Simulation summary

1. Li2FeSiO4 in P21/c: PBEsol+DMFT at 600 K, paramagnetic maximum instantaneous local moment along a single axis (DMFT) 3.88 μ_B, largest long-lived local moment along one axis in paramagnetic DMFT 3.9 μ_B, paramagnetic bandgap E$_{g}$ calculated with DMFT 3.7 eV
2. ZnSiO$_{3}$ in Cc, No. 9, spin polarisation off: r2SCAN mean atomic volume 13 A^3/atom; vs experimental value: ZnSiO3 (C2/c): volume 11.05 Å³/atom (diffraction)
3. SrVHO$_{2}$ in P4/mmm, No. 123: r²SCAN fit to orders, mean field mean-field Néel temperature T_N from energy mapping 646 K
4. TlScMo2O8 in P-3m1: HSE06 theoretical smallest direct gap 4.84 eV
5. Tl$_{2}$BaTe$_{2}$ in R$\bar{3}$m, No. 166: r²SCAN+rVV10 total magnetic moment per atom 0.0 μ_B/atom
6. TaMnB$_{3}$ in Cmcm, No. 63: r2SCAN mean atomic volume 9 A^3/atom
7. BiRhO3 in Pnma: r²SCAN+rVV10 density ρ 9.92 g/cm^3, energy relative to the most stable decomposition products 25 meV/atom, atomisation energy per atom 4.52 eV/atom
8. K$_{2}$SnAs$_{2}$S$_{6}$ in P$\bar{3}$, No. 147: r2SCAN total magnetic moment per atom 0.0 μ_B/atom
9. NaNiTiCl7 in P-1: PBE density ρ 1.97 g/cm^3, energy relative to the most stable decomposition products 81 meV/atom, atomisation energy per atom 3.43 eV/atom
10. WOs in Pmma, No. 51: PBE density ρ 20.38 g/cm^3, energy relative to the most stable decomposition products 125 meV/atom, atomisation energy per atom 8.31 eV/atom, density of states at the Fermi level 1.06 per eV per atom
11. LiNiH$_{2}$ in R$\bar{3}$m, No. 166: r2SCAN mean atomic volume 7 A^3/atom
12. Cs$_{2}$Rb$_{3}$AgAu$_{4}$ in R$\bar{3}$m, No. 166: r²SCAN+rVV10 total magnetic moment per atom 0.0 μ_B/atom
13. Tl$_{2}$LaBr$_{5}$ in Pbam, No. 55: PBE total magnetic moment per atom 0.0 μ_B/atom
14. CsIr$_{2}$GeSb in I4mm, No. 107: r2SCAN total magnetic moment per atom 0.0 μ_B/atom
15. NiO in P6$_{3}$/mmc, No. 194: r2SCAN heat of formation -1.1 eV/atom; vs experimental value: NiO (NaCl type, Fm-3m): formation enthalpy -58.4 kcal/mol (298 K)
16. Li$_{3}$B$_{13}$N$_{14}$ in P2$_{1}$, No. 4: r²SCANh heat of formation -1.3 eV/atom